Task: estimate the SevenNet-0 (machine-learned potential) result for ordered Ga$_{0.5}$Al$_{0.5}$Sb (Pmc2$_{1}$).
Answer: atomic volume 30.2 Å³/atom

Task: estimate the MACE-MPA-0 (machine-learned potential) result for ordered Ta$_{1.5}$Nb$_{0.5}$O$_{5}$ (Pm) (remark: doubtful: it relaxed to a cell whose proportions differ from the given one's by over 8%).
Answer: atomic volume 17.5 Å³/atom

Q: What does DFT (PBEsol) give for ordered Hf$_{0.5}$Ti$_{1.5}$N (Amm2)?
A: The atomic volume is 12.8 Å³/atom.

Q: What does SevenNet-l3i5 (machine-learned potential) give for Sc$_{2}$AlN$_{3}$ (I4/mmm)?
A: The atomic volume is 10.7 Å³/atom.

Q: What does DFT (LDA) give for sodium metaantimonite (C2/c)?
A: The atomic volume is 14.4 Å³/atom.

Q: What does DFT (PBE) give for ordered Ta$_{0.75}$Nb$_{0.25}$P (C2)?
A: The atomic volume is 15.9 Å³/atom.

Q: What does DFT (r2SCAN) give for ordered In$_{0.6}$Ga$_{0.4}$P$_{0.4}$As$_{0.6}$ (R3m)?
A: The atomic volume is 25.1 Å³/atom.

Q: What does DFT (PBE) give for ordered Hf$_{0.5}$Zr$_{0.5}$O$_{2}$ (Pban)?
A: The atomic volume is 11.4 Å³/atom.

Task: estimate the DFT (PBEsol) result for gadolinium oxyselenide (P-3m1).
Answer: atomic volume 17.5 Å³/atom
In experiments on Gd2O2Se (P-3m1), the volume is 17.81 Å³/atom (diffraction).

Q: What does DFT (PBEsol) give for lithium orthogermanate (Cmcm)?
A: The atomic volume is 9.6 Å³/atom.
Experiment gives it a volume of 9.60 Å³/atom (diffraction).

Q: What does PET-MAD-S 1.6 (machine-learned potential) give for alpha-TiPt?
A: The atomic volume is 15.4 Å³/atom.
In experiments on TiPt (Pm-3m), the volume is 16.26 Å³/atom (diffraction).

Task: estimate the DFT (PBE) result for Li$_{3}$Al$_{2}$GaO$_{6}$ (P31m).
Answer: atomic volume 10.6 Å³/atom

Q: What does DFT (LDA) give for TiSSe (P3m1)?
A: The atomic volume is 18.8 Å³/atom.

Task: estimate the DFT (PBE) result for BeZnS$_{2}$ (P-4m2).
Answer: atomic volume 17.2 Å³/atom

Task: estimate the DFT (PBE) result for C$_{3}$Si$_{7}$ (Imm2).
Answer: atomic volume 13.7 Å³/atom

Task: estimate the PET-MAD-S 1.6 (machine-learned potential) result for Li4NF (I41/a).
Answer: atomic volume 9.6 Å³/atom